Simulation summary

Task: estimate the SevenNet-l3i5 (machine-learned potential) result for SnTiPb<sub>2</sub>O<sub>6</sub> [Pmm2, no. 25] ((001) in-plane biaxial strain of -1.5%).
Answer: average volume per atom 14.5 Å³/atom

Q: What does LDA give for B<sub>2</sub>NP [P-6m2, no. 187]?
A: The ΔE<sub>f</sub> is 0.02 eV/atom.

Task: estimate the PBEsol+SOC result for α-Ti [P63/mmc].
Answer: average volume per atom 16.7 Å³/atom
Experimentally, Ti (P63/mmc) has a volume of 17.66 Å³/atom (diffraction).

Task: estimate the PBEsol result for MoZrP [P-62m, no. 189] (+1.6% biaxial strain in (0001), no Poisson relaxation).
Answer: average nearest-neighbor distance 2.591 Å, shortest bond length from Zr to its first coordination sphere 2.729 Å and maximum first-shell bond length around zirconium 3.000 Å

Q: What does PBE give for TaTiSe<sub>2</sub>Te<sub>2</sub> [Pm, no. 6]?
A: The density of states within about 0.2 eV of the Fermi energy is 0.542 states/eV per atom.

Task: estimate the PBEsol result for TaAlSr<sub>2</sub>O<sub>6</sub> [C2/m, no. 12] (ε = +3% along [010], all other strain components zero).
Answer: strain energy 10.01 meV/atom and uniaxial stress (+ tensile, − compressive) 9.156 GPa

Task: estimate the PBE+U result for GaCoLi<sub>2</sub>F<sub>7</sub> [Imma, no. 74].
Answer: maximum local spin moment 2.790 Bohr magnetons

Q: What does r2SCAN give for In4P2AsSb [Pm]?
A: The bulk modulus K is 57 GPa.

Task: estimate the GFN1-xTB (tight binding) result for Al4As3P [P-43m].
Answer: G<sub>Hill</sub> 30.47 GPa, VRH Young's modulus 79.69 GPa, C<sub>11</sub> 95.30 GPa, C<sub>12</sub> 56.06 GPa, C<sub>44</sub> 40.92 GPa and isotropic Poisson ratio (VRH) 0.308

Task: estimate the MACE-MPA-0 (machine-learned potential) result for ordered Si<sub>0.5</sub>Ge<sub>0.5</sub> [P2<sub>1</sub>/m, no. 11] (+2% biaxial strain in (001), no Poisson relaxation) (remark: without LO-TO splitting).
Answer: highest phonon wavenumber at q = 0 (without LO–TO splitting) 391 1/cm
Experimentally, Si0.5Ge0.5 (diamond-type random alloy, Fd-3m) has a highest zone-centre phonon of 490 cm⁻¹ (film, 300 K, Raman scattering).

Task: estimate the r2SCAN result for NiTi [P4/nmm, no. 129].
Answer: density of states within about 0.2 eV of the Fermi energy 1.192 states/eV per atom

Task: estimate the PBEsol result for AlBiSc<sub>2</sub>O<sub>6</sub> [Cm, no. 8].
Answer: average of the 4 shortest interatomic distances from the Bi site 2.256 Å